Calculated properties

TPSS run on Mg3Zn2CdTe6 (space group P31m) (remark: doubtful: it includes the strain energy of another functional's geometry) finished: energy of formation = -0.7 eV/atom
PBEsol run on rock-salt BaSe (space group Fm-3m) finished: energy of formation = -2.0 eV/atom; vs measured: formation enthalpy = -89 kcal/mol (298.15 K)
r²SCAN run on Y6I5Cl, sheet finished: energy of formation = -1.2 eV/atom
r²SCAN+D3(BJ)-ATM run on Sn2SiGeO8 (space group P1) finished: energy of formation = -1.9 eV/atom
PBE run on Ag2Cd (space group P6_3/mmc) finished: energy of formation = 0.0 eV/atom
PET-OMat-S (machine-learned potential) run on K2NaAlP2 (space group Ibam) finished: energy of formation = -0.6 eV/atom
PBEsol+D3 run on Cd3Hg2Se2Te3 (space group R3m) (remark: doubtful: it includes the strain energy of another functional's geometry) finished: energy of formation = -0.2 eV/atom
SevenNet-l3i5 (machine-learned potential) run on AlGa3Sb4 (space group P-43m) finished: energy of formation = -0.1 eV/atom
LDA run on 6R-PbI2 finished: energy of formation = -1.0 eV/atom; vs measured: PbI2 (P-3m1): formation enthalpy = -175.5 kJ/mol (standard enthalpy quoted from a thermochemical table)
revPBE run on ZrO2 (space group Pca2_1) (remark: doubtful: it includes the strain energy of another functional's geometry) finished: energy of formation = -3.3 eV/atom; vs measured: ZrO2 (phase not stated): formation enthalpy = -1097 kJ/mol (298 K)
PET-MAD-S 1.6 (machine-learned potential) run on δ′-NbN finished: energy of formation = -1.3 eV/atom; vs measured: NbN (phase not stated): formation enthalpy = -235.9 kJ/mol (298 K)
PBE run on ZrTi3O8 (space group I-42m) finished: energy of formation = -3.0 eV/atom
SevenNet-0 (machine-learned potential) run on InAlPSb (space group P3m1) finished: energy of formation = -0.2 eV/atom
rev-vdW-DF2 run on Hf3CN2 (space group I4/mmm) (remark: doubtful: it includes the strain energy of another functional's geometry) finished: energy of formation = -1.8 eV/atom
optB88-vdW run on Sc4Zr2TiO12 (space group R-3) (remark: doubtful: it includes the strain energy of another functional's geometry) finished: energy of formation = -3.7 eV/atom
MACE-MPA-0+D3(BJ) (machine-learned potential) run on 2H-SnS2 finished: energy of formation = -0.6 eV/atom; vs measured: formation enthalpy = -153.6 kJ/mol (hexagonal, 298.15 K)